Simulation summary

We ran PET-OMat-S (machine-learned potential) on WTiSi₄ (space group P4/nmm) and found that its elastic constant C44 is 155.7 GPa and its Poisson's ratio (Hill average) is 0.227.
Experiment gives RuAl2 (orthorhombic TiSi2 type, Fddd) a Debye temperature of 520 K (ceramic, from elastic constants, ultrasonic pulse echo). When RuAl2 (space group I4/mmm) is calculated with PBEsol, the elastic constant C44 is 172.8 GPa, the Poisson's ratio (Hill average) is 0.213, the longitudinal speed of sound in a polycrystal is 7.452 km/s, the transverse speed of sound in a polycrystal is 4.500 km/s and the elastic Debye temperature is 619.4 K.
When Ag₄Cu₂Ga (space group I4/mmm) is calculated with PET-OMat-S (machine-learned potential), the elastic constant C44 is 50.66 GPa, the Poisson's ratio (Hill average) is 0.391, the longitudinal speed of sound in a polycrystal is 3.630 km/s, the transverse speed of sound in a polycrystal is 1.536 km/s and the elastic Debye temperature is 200.9 K.
We ran PET-OMAD-S (machine-learned potential) on Pt₃Cu₅ (space group R3̄m) and found that its elastic constant C44 is 57.30 GPa, its Poisson's ratio (Hill average) is 0.335, its longitudinal speed of sound in a polycrystal is 4.423 km/s, its transverse speed of sound in a polycrystal is 2.202 km/s and its elastic Debye temperature is 313.4 K.
We ran SevenNet-0 (machine-learned potential) on MgCdZn₃Se₅ (space group R3m) and found that its elastic constant C44 is 15.28 GPa, its Poisson's ratio (Hill average) is 0.344, its longitudinal speed of sound in a polycrystal is 3.944 km/s, its transverse speed of sound in a polycrystal is 1.923 km/s and its elastic Debye temperature is 218.4 K.
When Fe₂Co₃Si (space group P3̄m1) is calculated with SevenNet-l3i5 (machine-learned potential), the elastic constant C44 is 74.60 GPa, the Poisson's ratio (Hill average) is 0.374, the longitudinal speed of sound in a polycrystal is 6.761 km/s, the transverse speed of sound in a polycrystal is 3.038 km/s and the elastic Debye temperature is 458.0 K.
When RuCu2Al (space group F-43m) is calculated with HSE06, the elastic constant C44 is 113.3 GPa and the Poisson's ratio (Hill average) is 0.329.
We ran LDA on CuGa₃As₂Te₂ (space group P4̄m2) and found that its elastic constant C44 is 42.33 GPa, its Poisson's ratio (Hill average) is 0.284, its longitudinal speed of sound in a polycrystal is 4.319 km/s, its transverse speed of sound in a polycrystal is 2.372 km/s and its elastic Debye temperature is 271.7 K.
When Zr₂PdCu (space group P4/mmm) is calculated with MACE-MPA-0 (machine-learned potential), the elastic constant C44 is 41.43 GPa, the Poisson's ratio (Hill average) is 0.399, the longitudinal speed of sound in a polycrystal is 4.272 km/s, the transverse speed of sound in a polycrystal is 1.752 km/s and the elastic Debye temperature is 224.4 K.
When LiRuP2O6 (space group R3) is calculated with PBEsol, the elastic constant C44 is -1.23 GPa and the largest spin moment on one atom is 0.639 μB.
We ran PET-OMat-S (machine-learned potential) on Cd₃Zn₄Te₇ (space group R3m) and found that its elastic constant C44 is 15.25 GPa, its Poisson's ratio (Hill average) is 0.304, its longitudinal speed of sound in a polycrystal is 3.315 km/s, its transverse speed of sound in a polycrystal is 1.760 km/s and its elastic Debye temperature is 183.7 K.
When MnCo₅ (space group P6̄2m) is calculated with MEAM (force field), the elastic constant C44 is 65.43 GPa, the Poisson's ratio (Hill average) is 0.327, the longitudinal speed of sound in a polycrystal is 5.777 km/s, the transverse speed of sound in a polycrystal is 2.929 km/s and the elastic Debye temperature is 438.0 K.
When In4NP2As (space group P3m1) is calculated with PBEsol, the elastic constant C44 is 24.57 GPa, the Poisson's ratio (Hill average) is 0.324, the Vickers hardness (empirical estimate) is 4.213 GPa, the longitudinal speed of sound in a polycrystal is 4.451 km/s, the transverse speed of sound in a polycrystal is 2.271 km/s and the elastic Debye temperature is 264.8 K.
When TiCuSi₂ (space group P4/nmm) is calculated with PET-OMat-S (machine-learned potential), the elastic constant C44 is 105.1 GPa, the Poisson's ratio (Hill average) is 0.225, the longitudinal speed of sound in a polycrystal is 6.953 km/s, the transverse speed of sound in a polycrystal is 4.140 km/s and the elastic Debye temperature is 569.3 K.
When ZrTiAu (space group I4mm) is calculated with PET-OMat-S (machine-learned potential), the elastic constant C44 is 66.90 GPa, the Poisson's ratio (Hill average) is 0.321, the longitudinal speed of sound in a polycrystal is 4.420 km/s, the transverse speed of sound in a polycrystal is 2.271 km/s and the elastic Debye temperature is 282.8 K.
When Cu₂NiCo (space group P4/mmm) is calculated with MACE-MPA-0 (machine-learned potential), the elastic constant C44 is 110.5 GPa, the Poisson's ratio (Hill average) is 0.309, the longitudinal speed of sound in a polycrystal is 5.319 km/s, the transverse speed of sound in a polycrystal is 2.798 km/s and the elastic Debye temperature is 412.5 K.